SrPb3 (Pm-3m): calculated and measured properties

### Band gap
| source | value | notes |
|---|---|---|
| GW (G0W0@PBE) | 0.00 eV | calculated |
| HSE06 | 0.00 eV | calculated |
| PBE+D3(BJ) | 0.00 eV | calculated |
| SCAN | 0.00 eV | calculated |
| LAK | 0.00 eV | calculated |
| WC | 0.00 eV | calculated |
| GGA-PBEsol | 0.00 eV | calculated |
| MS2 | 0.00 eV | calculated |
| mBEEF | 0.00 eV | calculated |
| r²SCAN | 0.00 eV | calculated |
| optB88-vdW | 0.00 eV | calculated |
| LDA | 0.00 eV | calculated |
| GGA-PBE | 0.00 eV | calculated |
| r2SCAN+rVV10 | 0.00 eV | calculated |
| experiment | 0 eV | a metal, no gap |

### Debye temperature
| source | value | notes |
|---|---|---|
| r²SCAN | 159 K | calculated |
| MACE-MPA-0 (machine-learned potential) | 139.1 K | calculated |
| PET-OMAD-S (machine-learned potential) | 137.2 K | calculated |
| GGA-PBEsol | 165.5 K | calculated |
| experiment | 135 K | by heat capacity, on a polycrystal |